We ran DFT-r2SCAN on LuSe2 (P4/nmm) and found that its cell parameter a is 4.017 Å, its c-axis length is 8.160 Å, its mass density is 8.397 g cm⁻³, its mean distance to the closest neighbouring atom is 2.882 Å and its mean Lu–neighbor distance (9 nearest neighbors) is 2.967 Å. In the lab, it shows a = 3.936, c = 8.147 Å (Cu2Sb type).
When VWC₂ (Imm2, No. 44) is calculated with DFT-r2SCAN, the cell parameter a is 2.887 Å, the lattice constant b is 5.509 Å, the c-axis length is 4.974 Å, the mass density is 10.87 g cm⁻³, the mean distance to the closest neighbouring atom is 2.155 Å and the mean C–neighbor distance (6 nearest neighbors) is 2.159 Å.
When LiIn₂AsS₂ (I4̄m2, No. 119) is calculated with DFT-r2SCAN, the cell parameter a is 4.142 Å, the c-axis length is 17.19 Å, the mass density is 4.231 g cm⁻³, the mean distance to the closest neighbouring atom is 2.493 Å and the mean Li–neighbor distance (4 nearest neighbors) is 2.444 Å.
When CsSrSb (P4/nmm) is calculated with DFT-HSE06, the cell parameter a is 5.723 Å, the c-axis length is 8.874 Å, the mass density is 3.911 g cm⁻³, the mean distance to the closest neighbouring atom is 3.515 Å and the mean Sr–neighbor distance (4 nearest neighbors) is 3.335 Å.
When a two-dimensional crystal of TaS₂ (tantalum disulphide) (2L, θ = 0°, S-over-hollow registry) is calculated with r2SCAN+D3(BJ), the cell parameter a is 3.325 Å, the mean distance to the closest neighbouring atom is 2.468 Å, the thickness t measured between outermost atomic centres is 9.226 Å and the center-to-center interlayer distance is 6.120 Å.
When CoPtCu (C2/m, No. 12) is calculated with DFT-PBEsol, the cell parameter a is 11.32 Å, the lattice constant b is 2.635 Å, the c-axis length is 5.142 Å, the mass density is 14.07 g cm⁻³, the mean distance to the closest neighbouring atom is 2.547 Å and the β (conventional cell) is 102.2 deg.
When ordered Ba₀.₅Sr₀.₅NiZnGe₂ (C222, No. 21) is calculated with DFT-r2SCAN, the cell parameter a is 6.016 Å, the lattice constant b is 10.65 Å, the c-axis length is 6.068 Å, the mass density is 6.521 g cm⁻³, the mean distance to the closest neighbouring atom is 2.646 Å and the mean Ge–neighbor distance (5 nearest neighbors) is 2.546 Å.
We ran DFT-r2SCAN on delafossite CuAlO2 (R-3m) and found that its cell parameter a is 2.843 Å, its c-axis length is 16.97 Å, its mass density is 5.138 g cm⁻³, its mean distance to the closest neighbouring atom is 1.875 Å and its mean Cu–neighbor distance (2 nearest neighbors) is 1.866 Å. Measurements on it find a = 2.858, c = 16.958 Å (delafossite) and a density of 5.104 g/cm³ (rhombohedral, X-ray).
When ramsdellite TiO2 (Pnma) is calculated with DFT-HSE06, the cell parameter a is 9.439 Å, the lattice constant b is 2.957 Å, the c-axis length is 4.891 Å, the mass density is 3.886 g cm⁻³, the mean distance to the closest neighbouring atom is 1.885 Å and the mean Ti–neighbor distance (6 nearest neighbors) is 1.960 Å. When it is measured, a = 9.459, b = 2.958, c = 4.902 Å (diffraction, on the paper's own axes) and the density is 3.87 g/cm³ (TiO2-R (ramsdellite)).
We ran DFT-PBEsol on AuInGeSe4 (I-4) and found that its cell parameter a is 5.645 Å, its c-axis length is 11.04 Å, its mass density is 6.611 g cm⁻³, its mean distance to the closest neighbouring atom is 2.456 Å and its mean Se–neighbor distance (3 nearest neighbors) is 2.534 Å.
When TiWCoCu (Pm) is calculated with DFT-PBEsol, the cell parameter a is 5.679 Å, the lattice constant b is 3.159 Å, the c-axis length is 5.890 Å, the mass density is 11.13 g cm⁻³, the mean distance to the closest neighbouring atom is 2.517 Å and the β (conventional cell) is 90.42 deg.
When Y5C (R-3m) is calculated with DFT-r2SCAN, the cell parameter a is 3.603 Å, the c-axis length is 45.43 Å, the mass density is 4.454 g cm⁻³, the mean distance to the closest neighbouring atom is 3.032 Å and the mean C–neighbor distance (6 nearest neighbors) is 2.479 Å.